Calculated properties

1. Fe5Ni3 (P4/mmm): r2SCAN meta-GGA max. atomic moment 2.95 μ_B, μ_0M_s 2.09 T, magnitude of the spin polarization at the Fermi level 65 %, energy of the lowest non-ferromagnetic order relative to the ferromagnetic state 81 meV per magnetic atom; vs experiment: Fe0.625Ni0.375 (alloy): saturation moment per atom 1.914 μB (2 K, mean moment, mainly fcc)
2. Mn3Fe3Si2 (R3m): r2SCAN meta-GGA (remark: the magnetic order is undecided) max. atomic moment 3.01 μ_B, μ_0M_s 0.00 T, magnitude of the spin polarization at the Fermi level 0.00 %, energy of the lowest non-ferromagnetic order relative to the ferromagnetic state -2 meV per magnetic atom
3. Ba2VO4 (I4/mmm): r²SCAN+U max. atomic moment 0.78 μ_B, μ_0M_s 0.00 T, energy of the lowest non-ferromagnetic order relative to the ferromagnetic state -51 meV per magnetic atom
4. Ca35TaN12Te18 (P1): r²SCAN+rVV10 (remark: the magnetic order is undecided) max. atomic moment 0.14 μ_B, μ_0M_s 0.00 T
5. BaScO3 (Pm-3m): r²SCAN+rVV10 max. atomic moment 0.34 μ_B, μ_0M_s 0.16 T, magnitude of the spin polarization at the Fermi level 100 %, energy of the lowest non-ferromagnetic order relative to the ferromagnetic state 24 meV per magnetic atom
6. HfMnFe4 (F-43m): r2SCAN meta-GGA max. atomic moment 3.61 μ_B, μ_0M_s 1.67 T, magnitude of the spin polarization at the Fermi level 3 %, energy of the lowest non-ferromagnetic order relative to the ferromagnetic state 131 meV per magnetic atom
7. TlAg7Cr8Zr8S32 (Fmm2): r2SCAN meta-GGA max. atomic moment 2.79 μ_B, μ_0M_s 0.00 T, energy of the lowest non-ferromagnetic order relative to the ferromagnetic state -5 meV per magnetic atom
8. Ti4AgGaC2 (P6_3/mmc): r2SCAN meta-GGA (remark: the magnetic order is undecided) max. atomic moment 0.11 μ_B, μ_0M_s 0.06 T, magnitude of the spin polarization at the Fermi level 24 %
9. NdFeO3 perovskite: r²SCANh (remark: 4f moments left out) max. atomic moment 3.93 μ_B, μ_0M_s 0.00 T, energy of the lowest non-ferromagnetic order relative to the ferromagnetic state -235 meV per magnetic atom; vs experiment: ordered moment 4.57 μB (orthorhombic perovskite, powder, for Fe, neutron diffraction), saturation magnetisation 0.00616 T (orthoferrite, weak net moment of canted antiferromagnet)
10. TiNiSi-type MnCoSi: r2SCAN meta-GGA max. atomic moment 3.37 μ_B, μ_0M_s 1.28 T, magnitude of the spin polarization at the Fermi level 10 %, energy of the lowest non-ferromagnetic order relative to the ferromagnetic state 77 meV per magnetic atom; vs experiment: ordered moment 2.2 μB (for Mn, roughly, in the non-collinear state)
11. Pu2Pt3 (Fdd2): r2SCAN meta-GGA max. atomic moment 4.76 μ_B, μ_0M_s 1.15 T, magnitude of the spin polarization at the Fermi level 52 %, energy of the lowest non-ferromagnetic order relative to the ferromagnetic state 4 meV per magnetic atom
12. La11V4O26 (P1): r²SCAN+U (remark: the magnetic order is undecided) max. atomic moment 0.70 μ_B, μ_0M_s 0.02 T, energy of the lowest non-ferromagnetic order relative to the ferromagnetic state 0.0 meV per magnetic atom